{"compound": "Sc3TiSn2N2", "space_group": "P3m1", "system": "-0.8% biaxial strain in the (0001) plane", "method": "DFT-HSE06", "computed Eg [eV]": 0.00}
{"compound": "MgZrCuRh", "space_group": "P-42m", "method": "DFT-PBEsol", "ΔHf [eV atom⁻¹]": -0.38}
{"compound": "Li2CdSTe", "space_group": "P3m1", "system": "+1.5% biaxial strain in the (0001) plane", "method": "r2SCAN+SOC", "computed Eg [eV]": 1.92}
{"compound": "MnGe2", "space_group": "I4/mmm", "method": "DFT-r2SCAN", "remark": "doubtful", "bulk modulus B [GPa]": 45}
{"compound": "orthorhombic Ba2SrY3Ag3Al3", "space_group": "Imm2, #44", "method": "HSE12", "DOS within ~0.4 eV of EF [states/eV per atom]": 0.535}
{"compound": "cubic Ba2IrN6", "space_group": "Fm-3m, #225", "method": "DFT-PBEsol", "DOS within ~0.2 eV of EF [states/eV per atom]": 1.035}
{"compound": "cubic Rb2AgBiBr6", "space_group": "Fm-3m, #225", "system": "[111] axis strained uniaxially by +2%", "method": "HSE06@PBE", "computed minimum direct band gap [eV]": 3.234}
{"compound": "orthorhombic MgLaLuO4", "space_group": "Aem2, #39", "system": "pressure: 2 GPa", "method": "HSE06@PBE", "computed minimum direct band gap [eV]": 5.920}
{"compound": "trigonal HfPt2Se3Te3", "space_group": "P3m1, #156", "method": "rVV10", "mean atomic volume [Å³/atom]": 25.6}
{"compound": "trigonal Pt3Pd2Cu", "space_group": "P-3m1, #164", "method": "PBEsol+DMFT", "maximum long-time d-shell magnetic moment in the paramagnetic phase [μ_B]": 0.103, "maximum instantaneous local moment of a d shell [μ_B]": 0.729, "quasiparticle mass enhancement": 1.071}
{"compound": "monoclinic Pb3Sb2O8", "space_group": "C2/m, #12", "method": "rev-vdW-DF2", "harmonic average of the effective mass of holes over crystal directions [m0]": 1.475}
{"compound": "monoclinic TiNb4", "space_group": "C2/m, #12", "system": "[100] axis strained uniaxially by -0.8%", "method": "DFT-r2SCAN", "computed Eg [eV]": 0.00}
{"compound": "rhombohedral Y3GaO6", "space_group": "R3, #146", "method": "DFT-r2SCAN", "density ρ [g/cm3]": 5.488, "mean nearest-neighbour distance [Å]": 2.088, "cell parameter a [Å]": 5.591, "lattice constant c [Å]": 14.50, "mean Ga-site bond distance (CN = 6) [Å]": 2.040}
{"compound": "hexagonal MoIr3Co2", "space_group": "P-6m2, #187", "method": "LAK", "remark": "doubtful: it includes the strain energy of another functional's geometry", "ΔHf [eV atom⁻¹]": -0.11}
{"compound": "monoclinic Al2NP", "space_group": "Cm, #8", "method": "DFT (LDA)", "mean atomic volume [Å³/atom]": 14.5}
{"compound": "monoclinic Li2NiBr5", "space_group": "Cm, #8", "system": "+0.8% equibiaxial strain in (010)", "method": "DFT-PBEsol", "maximum site-projected spin moment [μ_B]": 0.293, "E(ε) − E(0) [meV atom⁻¹]": 0.191, "average in-plane stress (σxx + σyy)/2 (tensile > 0) [GPa]": 0.174}
{"compound": "NiAs-type magnesium telluride", "system": "+1.5% equibiaxial strain in (0001)", "method": "DFT-PBEsol", "mean atomic volume [Å³/atom]": 26.3, "experimental value": "unstrained MgTe (P63mc): volume 33.00 Å³/atom (diffraction)"}
{"compound": "Mg3Y3PtAuAl", "space_group": "P-6", "method": "DFT (LDA)", "reflectivity R(λ = 589 nm) [%]": 62.12, "real refractive index (589 nm)": 2.196, "extinction coefficient at 589 nm": 3.602, "real refractive index (193 nm)": 1.052, "extinction coefficient at 193 nm": 1.949}
{"compound": "orthorhombic rubidium monoxide", "space_group": "Pnma, #62", "method": "PET-OMAD-S (machine-learned potential)", "mean atomic volume [Å³/atom]": 23.5, "experimental value": "Rb2O (Fm-3m): volume 25.52 Å³/atom (diffraction)"}
{"compound": "rhombohedral Fe2Co2Sn", "space_group": "R-3m, #166", "method": "PET-OMat-S (machine-learned potential)", "remark": "without LO-TO splitting", "ω_max(Γ) [cm-1]": 244}
{"compound": "monoclinic Sr2CaMgCu4Sb4", "space_group": "C2/m, #12", "system": "+1% equibiaxial strain in (001)", "method": "DFT-PBEsol", "DOS within ~0.4 eV of EF [states/eV per atom]": 0.119, "E(ε) − E(0) [meV atom⁻¹]": 1.373, "average in-plane stress (σxx + σyy)/2 (tensile > 0) [GPa]": 0.983}
{"compound": "tetragonal cesium monouranate", "space_group": "I4/mmm, #139", "system": "+2.25% equibiaxial strain in (001)", "method": "PET-OMat-S+D3(BJ) (machine-learned potential)", "E(ε) − E(0) [meV atom⁻¹]": 8.824, "average in-plane stress (σxx + σyy)/2 (tensile > 0) [GPa]": 2.921}
{"compound": "monoclinic Fe7Ni3", "space_group": "C2/m, #12", "method": "DFT-PBEsol", "magnetic moment per atom [μB/atom]": 1.76, "experimental value": "Fe0.7Ni0.3 (alloy, fcc, Fm-3m): saturation moment per atom 1.16 μB (powder, 5 K, 5 μm single-crystal particles, magnetization curve extrapolation)"}
{"compound": "monoclinic Sn7Ge5C2", "space_group": "Cm, #8", "method": "DFT-PBEsol", "ΔHf [eV atom⁻¹]": 0.38}